Computed values

crystal & space group & case & theory & remark & result & expt. \\
\hline
CaAg$_{2}$Se$_{2}$ & P-3m1, #164 & - & vdW-DF2 & - & softest optical mode frequency at q = 0 (negative if unstable) 50.82 1/cm & - \\
Mg$_{4}$SO$_{3}$ & Amm2, #38 & - & GGA-PBEsol & - & electron effective mass m* 0.31 m0 & - \\
Hf3N4 & C2/m & -1.5% biaxial strain in the (001) plane & vdW-DF-cx & - & computed bandgap 0.94 eV & unstrained Hf3N4 (cubic (c-Hf3N4), I-43d): band gap 1.8 eV \\
BaPdZnAl & R3m & - & HSE & - & volume 25.3 Å^3/atom & - \\
Co$_{3}$PtSi$_{4}$ & R3, #146 & - & GGA-PBEsol & without LO-TO splitting & highest Γ-point phonon frequency 404 1/cm & - \\
baddeleyite-type HfO$_{2}$ & - & - & evGW0@PBEsol & - & computed smallest direct gap 6.080 eV & smallest direct gap 5.61 eV (monoclinic, powder, 300 K, diffuse reflectance) \\
Li$_{4}$CuAsBrCl & Imm2, #44 & - & PET-OMat-S (machine-learned potential) & - & ΔH$_{f}$ -0.99 eV/atom & - \\
TaNbW2 & Fm-3m & - & rSCAN & - & volume 16.8 Å^3/atom & - \\
Cr5Cu & Cmmm & - & HSE & - & volume 11.2 Å^3/atom & - \\
KTlS & P3m1 & - & N12-SX & - & computed bandgap 2.32 eV & - \\
CsCdBi & P4/nmm & +1.8% shear strain between [100] and [001] & r²SCAN & - & mean NN distance 3.324 angstrom; min. Cd–1NN distance 3.059 angstrom; first-shell Cd bond distance (max.) 3.077 angstrom & - \\
Sc2NbB6 & P6/mmm & - & GGA-PBEsol & - & volume 9.4 Å^3/atom & - \\
CaPdAlSi2 & I-4m2 & +3.6% biaxial strain in the (100) plane & DFT-LDA & - & mean density of states in a window of roughly ±0.2 eV centred on E$_{F}$ 0.225 states/eV per atom & - \\
InAlPSb & Pmc2$_{1}$, #26 & - & PET-OMat-S (machine-learned potential) & without LO-TO splitting & highest Γ-point phonon frequency 358 1/cm & - \\
MgCdPt$_{2}$In$_{2}$ & P-4m2, #115 & - & DFT-LDA & - & mean density of states in a window of roughly ±0.4 eV centred on E$_{F}$ 0.427 states/eV per atom & - \\
ordered Mg$_{0.5}$Zn$_{0.5}$O & I-42d, #122 & - & r2SCAN0+SOC & - & computed bandgap 4.82 eV & Mg0.5Zn0.5O (alloy, P63mc): band gap 4.5 eV (film) \\
NaRhTe$_{2}$ & R-3m, #166 & - & PBEsol0 & - & computed smallest direct gap 2.032 eV & - \\
LaYO$_{3}$ & P2/m, #10 & - & DFT-LDA & - & ΔH$_{f}$ -3.85 eV/atom & - \\
AgGaO$_{2}$ & I-42d, #122 & - & GGA-PBEsol & - & ΔH$_{f}$ -1.17 eV/atom & - \\
ordered Mg$_{0.25}$Cd$_{0.75}$S & P3m1, #156 & -1.5% uniaxial deformation along [0001] & r²SCAN & - & a 4.149 angstrom; lattice constant c 13.20 angstrom; ρ$_{calc}$ 4.134 g cm⁻³; mean NN distance 2.504 angstrom; min. Mg–1NN distance 2.444 angstrom; first-shell Mg bond distance (max.) 2.485 angstrom & - \\
In$_{2}$Ga$_{3}$NAs$_{4}$ & R3m, #160 & - & HSE & - & computed bandgap 0.00 eV & - \\
Ti$_{2}$TaNi & P4/mmm, #123 & - & HSE & - & mean density of states in a window of roughly ±0.2 eV centred on E$_{F}$ 0.505 states/eV per atom; mean carrier speed at the Fermi energy 3.383 10⁵ m/s; G$_{H}$ 73.08 GPa; E$_{Hill}$ 191.7 GPa; single-crystal elastic constant C11 306.2 GPa; single-crystal elastic constant C12 69.28 GPa & - \\
NaSbS$_{2}$ & R3m, #160 & - & GGA-PBEsol & - & K$_{0}$ 46 GPa & - \\
TiPtSi & F-43m, #216 & - & AM05 & - & volume 16.5 Å^3/atom & - \\